First-principles data

With PBEsol, we obtain for rammelsbergite (nickel diarsenide) a unit-cell parameter a of 4.733 Å, a cell parameter along the b axis of 5.760 Å, a lattice parameter c of 3.534 Å, a crystal density of 7.188 g/cm3, an average nearest-neighbor distance of 2.333 Å and a shortest Ni nearest-neighbour distance of 2.333 Å. In the lab, NiAs2 (Pnnm) shows a = 4.758, b = 5.795, c = 3.544 Å (diffraction, on the paper's own axes) and a density of 7.09 g/cm³ (marcasite, 298 K). Calculations on monoclinic AgInCl4 (space group #12) (biaxial ε∥ = +1.5%, (100) plane) with PBE+D3(BJ) yield a unit-cell parameter a of 11.70 Å, a cell parameter along the b axis of 3.876 Å, a lattice parameter c of 6.917 Å, a crystal density of 3.951 g/cm3, an average nearest-neighbor distance of 2.569 Å and a shortest In nearest-neighbour distance of 2.482 Å. Calculations on rhombohedral dicopper oxide (Cu2O) (space group #166) (+2.4% axial strain in the [1-100] direction) with PBEsol yield a unit-cell parameter a of 6.392 Å, a lattice parameter c of 10.53 Å, a crystal density of 3.930 g/cm3, an average nearest-neighbor distance of 1.837 Å, a shortest O nearest-neighbour distance of 1.827 Å and a longest O–X distance (X = first-shell neighbor) of 1.882 Å. In the lab, unstrained Cu2O (cuprite, Pn-3m) shows a density of 6.1047 g/cm³ (299 K, X-ray density). Calculations on beta-gallia (space group #12) (+2% axial strain in the [010] direction) with PBEsol yield a unit-cell parameter a of 12.15 Å, a cell parameter along the b axis of 3.111 Å, a lattice parameter c of 5.817 Å, a crystal density of 5.834 g/cm3, an average nearest-neighbor distance of 1.868 Å and a shortest O nearest-neighbour distance of 1.840 Å. When Ga2O3 (C2/m) is measured, a = 4.982, c = 13.433 Å (298 K, on the paper's own axes). When unstrained Ga2O3 (β, C2/m) is measured, the density is 5.95 g/cm³. Calculations on orthorhombic WVC2 (space group #25) with PBEsol yield a unit-cell parameter a of 2.760 Å, a cell parameter along the b axis of 2.854 Å, a lattice parameter c of 4.934 Å, a crystal density of 11.06 g/cm3, an average nearest-neighbor distance of 2.140 Å and a shortest C nearest-neighbour distance of 2.133 Å. Calculations on ZrGe2SiO8 (space group C2) (-1.5% biaxial strain in the (001) plane) with PBEsol yield a unit-cell parameter a of 7.294 Å, a cell parameter along the b axis of 7.237 Å, a lattice parameter c of 7.449 Å, a crystal density of 3.316 g/cm3, an average nearest-neighbor distance of 1.714 Å and a shortest Ge nearest-neighbour distance of 1.737 Å. Calculations on tetragonal YPbPS (space group #123) (biaxial ε∥ = -4.5%, (001) plane) with PBE yield a unit-cell parameter a of 3.923 Å, a lattice parameter c of 5.916 Å, a crystal density of 6.551 g/cm3, an average nearest-neighbor distance of 2.774 Å, a shortest Y nearest-neighbour distance of 2.774 Å and a longest Y–X distance (X = first-shell neighbor) of 2.958 Å. Calculations on NaTiSSe (space group Pmm2) with LDA yield a unit-cell parameter a of 3.876 Å, a cell parameter along the b axis of 3.921 Å, a lattice parameter c of 6.494 Å, a crystal density of 3.061 g/cm3, an average nearest-neighbor distance of 2.425 Å and a shortest Na nearest-neighbour distance of 2.677 Å.